Calculated properties

According to HSE06, BeLu2O4 (I-42d, no. 122) has a calculated bandgap of 5.7 eV.
According to r2SCAN, the (0001) surface of Nd2NiHfAs2F4 (P3m1) (no spin) (remark: may be polar) has an E_surf of 1.7 J m⁻².
According to r2SCAN, AlMgN3Sr2 (P-1, no. 2) has a ρ_calc of 4.11 g cm⁻³, an E_compound − E_competing phases of 35 meV atom⁻¹ and a cohesive energy of 4.38 eV per atom.
According to r2SCAN, O4PY (P-4m2, no. 115) has an atomic volume of 16 A^3/atom. As measured, O4PY (I41/amd) has a volume of 11.87 Å³/atom (diffraction).